Calculations on trigonal Hf2TiSiC4 (space group P3m1) (P3m1 atomic arrangement with 30% mixed pairs) with PET-OMat-S (machine-learned potential) yield an average volume per atom of 14 Å^3/atom.

Calculations on triclinic Tl2AuI3Br2 (space group P-1) with DFT (PBEsol) yield an average volume per atom of 35 Å^3/atom.

Calculations on tetragonal Gd2Au2In (space group P4/mbm) with HSE12s yield an average volume per atom of 24 Å^3/atom.

Calculations on orthorhombic ZrNiGe (space group Pnma) with DFT (PBEsol) yield an average volume per atom of 15 Å^3/atom.

Calculations on monoclinic Ru2MoAl7Co (space group Cm) with vdW-DF2 yield an average volume per atom of 15 Å^3/atom.

With r2SCAN+rVV10, we obtain for monoclinic SiS3 (space group P2_1/m) (external pressure of 1.5 GPa) an average volume per atom of 17 Å^3/atom.

Calculations on scheelite SrWO4 (space group I4_1/a) with r2SCAN meta-GGA yield an average volume per atom of 15 Å^3/atom.

Calculations on triclinic Ti2VTe4 (space group P-1) (biaxially strained by +1.6% in the (001) plane) with r2SCAN meta-GGA (remark: doubtful) yield an average volume per atom of 26 Å^3/atom.

Calculations on tetragonal MnPdN2 (space group I-42d) (uniaxial strain ∥ [100]: -3.6%) with PET-MAD-S 1.6 (machine-learned potential) yield an average volume per atom of 11 Å^3/atom.

With PET-OMat-S (machine-learned potential), we obtain for monoclinic TaTiSi4 (space group P2/c) an average volume per atom of 14 Å^3/atom.

Calculations on tetragonal CdHfN2 (space group I4_1/amd) with DFT (PBEsol) yield an average volume per atom of 13 Å^3/atom.

With rev-vdW-DF2, we obtain for trigonal Ga8Te3Se5 (space group P3m1) (biaxially strained by +1.5% in the (0001) plane) an average volume per atom of 28 Å^3/atom.

Calculations on monoclinic TiNiAl6 (space group C2) with MACE-MPA-0 (machine-learned potential) yield an average volume per atom of 15 Å^3/atom.

Calculations on Sr3SiO (space group Imma) (+0.5% biaxial strain in the (100) plane) with r2SCAN meta-GGA yield an average volume per atom of 26 Å^3/atom. Measurements on unstrained Sr3SiO (Pnma) find a volume of 25.54 Å³/atom (diffraction).

With r2SCAN meta-GGA, we obtain for orthorhombic Ni3B2 (space group Immm) (uniaxial strain ∥ [001]: -1%) an average volume per atom of 8 Å^3/atom.

With PET-MAD-S 1.6 (machine-learned potential), we obtain for Ti2NbWC3 (space group Cm) (-1.2% biaxial strain in the (001) plane) an average volume per atom of 11 Å^3/atom.

Calculations on monoclinic C6H8O2 (space group C2/c) (external pressure of 8 GPa) with rVV10 yield an average volume per atom of 7 Å^3/atom. As measured, C6H8O2 (C2/c) at ambient pressure has a volume of 9.31 Å³/atom (150 K, diffraction).

With r2SCAN meta-GGA, we obtain for monoclinic HfZrTiNi4As3P (space group Pm) an average volume per atom of 15 Å^3/atom.

With DFT (PBEsol), we obtain for monoclinic Mg2Ge2BiSb3 (space group C2) an average volume per atom of 32 Å^3/atom.

Calculations on Rh6PdPt (space group Cmmm) with MACE-MPA-0 (machine-learned potential) yield an average volume per atom of 14 Å^3/atom.

With DFT (PBEsol), we obtain for monoclinic Ga4SnSb2Te (space group Cm) an average volume per atom of 29 Å^3/atom.

Calculations on trigonal CoCu (space group P3m1) (external pressure of 2 GPa) with DFT (PBEsol) yield an average volume per atom of 11 Å^3/atom.

Calculations on trigonal Sc6SeTe8 (space group P3m1) with r2SCAN+rVV10 yield an average volume per atom of 29 Å^3/atom.

Calculations on hexagonal Sr2Au2PAs (space group P-6m2) (uniaxial strain ∥ [11-20]: +1.2%) with PBEsol+D3 yield an average volume per atom of 23 Å^3/atom.